Computed values

According to r²SCAN, scheelite-type BaWO4 (I41/a) has a volume of 17 Å³ per atom.
At the PET-OMat-S (machine-learned potential) level, Cu$_{9}$AuSn$_{2}$ intermetallic (P4/mmm) shows a shear modulus (Hill average) of 34.67 GPa, a Young's modulus (Hill average) of 94.62 GPa, an elastic constant C11 of 145.5 GPa, an elastic constant C12 of 97.37 GPa, an elastic constant C13 of 104.9 GPa and an elastic constant C33 of 144.3 GPa.
At the GGA-PBEsol level, TiWAl$_{10}$ intermetallic (P312) (+1% biaxial strain in the (0001) plane) shows a density of states within about 0.4 eV of the Fermi level of 0.505 states/eV per atom, a spin polarisation near the Fermi level of -4.18 %, an energy relative to the unstrained cell of 2.305 meV/atom and a mean in-plane stress, positive in tension of 2.231 GPa.
At the PET-OMat-S (machine-learned potential) level, Li$_{2}$CN$_{2}$ (I4/mmm) (+0.5% biaxial strain in the (001) plane) shows a volume of 12 Å³ per atom. Experiment gives unstrained Li2CN2 (I4/mmm) a volume of 11.78 Å³/atom (diffraction).
At the MS-B86bl level, B2 SrSe shows a theoretical band gap of 1.8 eV. Experiment gives SrSe (NaCl structure, Fm-3m) a band gap of 3.81 eV (2 K, indirect, X-Gamma).
At the rev-vdW-DF2 level, Hg$_{7}$Cu intermetallic (I4/mmm) shows a density of states within about 0.2 eV of the Fermi level of 0.332 states/eV per atom.
At the PET-OMat-S (machine-learned potential) level, PtNi3Ge2 (P4mm) shows a formation energy of -0.3 eV per atom.
According to GGA-PBEsol, Rb$_{3}$CrS$_{4}$ (rubidium chromium sulfide) (I$\bar{4}$3m) (on the lattice of Rb3CrSe4) has a density of states within about 0.2 eV of the Fermi level of 0.555 states/eV per atom, a spin polarisation near the Fermi level of 99.97 % and a largest spin moment on one atom of 0.986 μB.
At the revTPSS level, TiSi$_{3}$O$_{8}$ (P2/m) (+0.5% biaxial strain in the (001) plane) shows a volume of 9 Å³ per atom.
According to SCAN, WPtS4 (P-3m1) (remark: doubtful: it includes the strain energy of another functional's geometry) has a formation energy of -0.5 eV per atom.
At the DFT-LDA level, SnS$_{2}$ (tin sulfide) (R$\bar{3}$m) (at 2 GPa) shows a theoretical band gap of 0.6 eV. Experimentally, SnS2 (CdI2 type, berndtite, P-3m1) at ambient pressure has a band gap of 2.2 eV.
According to GGA-PBEsol, AgAuZnSiS$_{4}$ (I$\bar{4}$) (+2% biaxial strain in the (001) plane) has a theoretical band gap of 0.7 eV.